Calculated properties

DFT (LDA) predicts that HfWC (space group P3m1) has an average DOS within approximately ±0.2 eV of the Fermi level of 0.376 states/eV per atom and a Fermi velocity averaged over the Fermi surface of 2.183 10⁵ m/s. SevenNet-0 (machine-learned potential) predicts that PdPb4 (space group Ccce, #68) has a volume of 28.9 Å^3/atom. When bulk GeS0.5Se0.5 (alloy, Pnma) is measured, the smallest direct gap is 1.38 eV (polarised absorption and photoreflectance). GLLB-SC gives a sheet of ordered GeS0.5Se0.5 (space group Pmc21, #26) (number of layers: 1) a calculated direct band gap of 2.254 eV. DFT (PBEsol) predicts that a tantalum-for-vanadium substitution in VRu2Fe (space group Fm-3m, #225) (Ta doping level: 25%) has an average DOS within approximately ±0.4 eV of the Fermi level of 0.922 states/eV per atom, a spin polarization P close to the Fermi level of -16.58 %, a total magnetic moment per cell of 17.08 Bohr magnetons and a maximum local spin moment of 2.986 Bohr magnetons. DFT (r2SCAN) predicts that the (110) surface of Ge2N2O (space group Cmc21) (9.8 Å film) has a mean nearest-neighbour (NN) spacing of 1.772 angstrom, a height difference between the highest and lowest nuclei in the film of 8.231 angstrom and a closest atom–atom distance of 1.722 angstrom. DFT (LDA) gives the (11-20) face of Co3Ge2 (space group P-6m2, #187) (3.9 Å thick) an average DOS within approximately ±0.2 eV of the Fermi level of 1.322 states/eV per atom, a spin polarization P close to the Fermi level of -55.25 % and a maximum local spin moment of 1.373 Bohr magnetons. DFT (LDA) predicts that the (110) face of thortveitite-type In2Si2O7 (15.4 Å thick) has an ionisation energy of 7.60 eV. PW91 predicts that a neutral missing oxygen atom (next to 1 Co, 2 Fe and 3 Li) in Li3FeCo2O6 (space group C2/m, #12) (36 atoms per supercell, pure elements as reference) (remark: doubtful: it includes the strain energy of another functional's geometry) has a ΔEf of 3.18 eV. DFT (PBEsol) predicts that the (100) face of NiIrSi2 (space group Pmn21, #31) (5.2 Å thick) has an average DOS within approximately ±0.2 eV of the Fermi level of 0.438 states/eV per atom. PET-OMAD-S (machine-learned potential) gives Pt6SiGe2 (space group P-6, #174) a GH of 34.18 GPa, an E_VRH of 97.15 GPa, a maximum phonon frequency at Γ (simulation cell) of 362.7 1/cm, a Poisson's ratio (Voigt–Reuss–Hill average) of 0.421, a longitudinal wave velocity of the polycrystalline aggregate of 3.888 km/s and a transverse wave speed cT in a polycrystalline solid of 1.434 km/s. HSE06@PBE predicts that a (10-10) film of Sr2MgH6 (slab thickness of about 9 Å, indexed in the ordered cell, H atoms nearest the surface replaced with Cl) has a calculated direct band gap of 3.324 eV. DFT (PBEsol) gives the (110) face of PbSn4Se5 (space group I4/mmm, #139) (12.0 Å thick) a calculated direct band gap of 0.395 eV. DFT (r2SCAN) predicts that the (010) face of CuAl3 (space group R-3m, #166) (8.4 Å thick) has a WF of 4.05 eV. DFT (r2SCAN) predicts that the (110) face of HfTaNbC3 (space group I4mm, #107) (6.7 Å thick) has an E_surf of 1.60 J m⁻². DFT (r2SCAN) gives ordered Hf0.5Ti0.5NbGe4 (space group C222, #21) an average DOS within approximately ±0.4 eV of the Fermi level of 0.319 states/eV per atom. DFT (PBEsol) predicts that VNbO4 (space group Cmmm, #65) has a cell parameter a of 6.571 angstrom, a unit-cell parameter b of 6.664 angstrom, a cell length c of 2.952 angstrom, a crystallographic density Dx of 5.340 g/cm³, a mean nearest-neighbour (NN) spacing of 1.970 angstrom and an average distance from V to its 6 nearest neighbors of 1.965 angstrom. DFT (r2SCAN) predicts that the (010) surface of TiWGa6 (space group C2/m) (9.5 Å film) has a calculated bandgap energy of 0.00 eV. DFT (PBEsol) gives As substituting for Se (site 1 of 2) in Cd3S2Se (space group Cm) (1 in 6) a cell parameter a of 15.54 angstrom, a unit-cell parameter b of 4.104 angstrom, a cell length c of 10.03 angstrom, a doped-site bond distance d_avg, averaged over the 4 nearest neighbours of 2.574 angstrom and a relative change in volume per atom of -0.210 %. DFT (PBEsol) gives a (010) film of IrPt (thickness ~8 Å, Ni replacing the outermost Ir atoms) a magnetic moment of 0.14 μ_B/atom. DFT (PBEsol) predicts that a (001) film of CoSi (thickness ~9 Å, Pd replacing the outermost Co atoms) has a DOS at the Fermi level of 0.352 states/eV per atom. PBE+rVV10L predicts that a sheet of ZrSnS2Se2 (space group P2/m) (3 layers) has a WF of 6.12 eV. DFT (PBE) predicts that Ti2TaVO8 (space group Pmm2, #25) (remark: doubtful: it includes the strain energy of another functional's geometry) has an E_mix (ref. TiVO4 and TiTaO4, both P21/m) of -46.54 meV atom⁻¹. DFT (PBEsol) gives CrCo (space group P4/mmm, #123) a cell parameter a of 2.443 angstrom, a cell length c of 3.492 angstrom, a crystallographic density Dx of 8.841 g/cm³, a mean nearest-neighbour (NN) spacing of 2.443 angstrom and a closest atom–atom distance of 2.443 angstrom. DFT (PBEsol) predicts that a neutral missing oxygen atom (site 1 of 3) in Rb2WO4 (space group P-1, #2) (28 atoms per supercell, pure elements as reference) has a ΔEf of 4.94 eV. DFT (r2SCAN) gives ordered YAl0.5Ga0.5O3 (space group R-3, #148) (remark: doubtful: it includes the strain energy of another functional's geometry) an enthalpy of formation of -3.32 eV atom⁻¹. SevenNet-l3i5 (machine-learned potential) gives a neutral missing silicon atom (site 1 of 2) in ordered Ge0.8125Si0.1875 (space group Cm, #8) (32-atom supercell, Ge-rich conditions) a ΔEf of 1.65 eV. SevenNet-l3i5+D3(BJ) (machine-learned potential) predicts that ordered BiAl0.5Ga0.5O3 (space group R3, #146) has a bulk modulus of 132 GPa. In experiments on CrSb (P63/mmc), the volume is 19.88 Å³/atom (diffraction). SevenNet-l3i5 (machine-learned potential) gives NiAs-type CrSb (space group P63/mmc) a volume of 20.5 Å^3/atom. PET-OMat-S (machine-learned potential) gives Si6Ge3CSn2 (space group Cm, #8) a GH of 41.71 GPa, an E_VRH of 104.8 GPa, a maximum phonon frequency at Γ (simulation cell) of 629.0 1/cm, a Poisson's ratio (Voigt–Reuss–Hill average) of 0.256, a hardness (Vickers, empirical estimate) of 6.298 GPa and a longitudinal wave velocity of the polycrystalline aggregate of 5.570 km/s. DFT (PBEsol) predicts that the (100) face of MoGaAs (space group I4mm, #107) (4.9 Å thick) has a WF of 4.68 eV. DFT (PBEsol) gives the (001) face of Ni3Sn2Sb2 (space group C2/m, #12) (5.0 Å thick) (remark: doubtful: it includes the strain energy of another functional's geometry) an E_surf of 0.58 J m⁻². DFT (PBEsol) predicts that the (100) face of PdNiGeSi (space group Pmn21, #31) (10.0 Å thick) has an average DOS within approximately ±0.2 eV of the Fermi level of 0.399 states/eV per atom.